Calculated properties

[PET-OMat-S (machine-learned potential)] ordered In1.5Al1.5N2As (P3m1, #156): atomic volume = 17.0 Å^3/atom
[PBEsol] BaCoO2 (Cmme, #67), -0.75% (010) biaxial strain: longest Ba bond length in the first coordination shell = 3.249 Å, lattice strain Δd/d0 of the (010) planes = 0.502 %
[PBEsol] BaPt3Si (P4/nmm): elastic modulus C33 = 215.4 GPa, elastic modulus C44 = 64.52 GPa, isotropic Poisson ratio (VRH) = 0.322, longitudinal acoustic velocity (polycrystalline average) = 4.009 km s⁻¹, vt (polycrystal) = 2.056 km s⁻¹, θD from the mean sound velocity = 255.8 K
[r²SCAN] NbSn2 (I4/mmm, #139): E_form = -0.05 eV per atom
[r²SCAN+D3(BJ)] Po3Sb2 (R-3m, #166): E_form = -0.05 eV per atom
[PET-OMat-S (machine-learned potential)] Sc2HfIn (P4/mmm, #123): bulk elastic modulus = 71 GPa
[rVV10] CdI2-type NiO2, uniaxially strained by +0.8% along [1-100] (remark: doubtful: it relaxed to a cell whose proportions differ from the given one's by over 8%): atomic volume = 10.0 Å^3/atom
[PET-OMat-S (machine-learned potential)] ordered ScZnSi0.5Ge0.5 (P-6m2, #187): E_form = -0.52 eV per atom
[HSE06] cubic Laves phase LaAl2 (Fd-3m, #227): atomic volume = 22.5 Å^3/atom
[BEEF-vdW] alpha-WB (I41/amd, #141): calculated E_gap = 0.00 eV; vs measured: band gap = 0 eV (a metal, no gap)
[r²SCAN+D3(BJ)] CuC6F5 (Cmcm, #63): atomic volume = 11.7 Å^3/atom
[HSE06] LaScAg2Cd2Sb4 (P3m1, #156): atomic volume = 26.9 Å^3/atom
[r²SCAN] Be4FeGe (F-43m, #216): D_calc = 5.226 g/cm³, mean nearest-neighbour (NN) spacing = 2.207 Å, lattice parameter along the a axis = 5.936 Å, mean Ge-site bond distance (CN = 16) = 2.490 Å
[r²SCAN] Mg3RuPd2InGa2 (Amm2): density of states N(E) averaged over approximately EF ± 0.2 eV = 0.332 states/eV per atom, Voigt–Reuss–Hill shear modulus = 38.76 GPa, Hill-averaged Young's modulus = 103.0 GPa, isotropic Poisson ratio (VRH) = 0.328, longitudinal acoustic velocity (polycrystalline average) = 4.656 km s⁻¹, vt (polycrystal) = 2.354 km s⁻¹
[BEEF-vdW] RuIrNi3Al5 (P-1, #2), P-1 ordering, 67% unlike pairs: density of states N(E) averaged over approximately EF ± 0.4 eV = 0.544 states/eV per atom
[r²SCAN] Pt3AuZn4 (P4/mmm, #123), uniaxially strained by +1% along [100]: atomic volume = 14.6 Å^3/atom
[LDA] ordered Ge4BiAs0.5P1.5 (Pm, #6): density of states N(E) averaged over approximately EF ± 0.4 eV = 0.371 states/eV per atom
[r²SCAN] Pt5Ga3 (Pbam), -1% uniaxial strain along [001]: atomic volume = 14.9 Å^3/atom; vs measured: unstrained Pt5Ga3 (Cmmm): volume = 14.74 Å³/atom (diffraction)
[r²SCAN] TiCo7 (P-6m2, #187) (remark: doubtful): atomic volume = 11.1 Å^3/atom
[HSE06] Co (P4132), -4.5% biaxial strain in the (110) plane: calculated E_gap = 0.00 eV; vs measured: unstrained Co (P63/mmc): band gap = 0 eV (a metal, no gap)
[WC] LiNbIrTl (F-43m, #216): hole eff. mass (directional harmonic avg.) = 0.262 mₑ, Voigt–Reuss–Hill shear modulus = 56.54 GPa, Hill-averaged Young's modulus = 152.1 GPa, elastic modulus C11 = 208.9 GPa, elastic modulus C12 = 140.6 GPa
[r²SCAN+D3(BJ)] C14H12O8S4 (P-1, #2): longest S bond length in the first coordination shell = 1.758 Å
[HSE06] WC-type VC: density of states N(E) averaged over approximately EF ± 0.2 eV = 0.195 states/eV per atom, spin polarization P close to the Fermi level = 15.69 %, Voigt–Reuss–Hill shear modulus = 180.1 GPa, Hill-averaged Young's modulus = 451.6 GPa, elastic modulus C11 = 535.8 GPa, elastic modulus C12 = 161.7 GPa; vs measured: VC (Fm-3m): shear modulus = 157 GPa (298 K); VC (cubic, Fm-3m): Young's modulus = 430 GPa
[PBEsol] PbCdSe2 (P63mc, #186), uniaxially strained by -3% along [11-20]: hole eff. mass (directional harmonic avg.) = 0.259 mₑ, E_strain = 2.732 meV atom⁻¹, applied uniaxial stress (σ > 0 for tension) = -0.944 GPa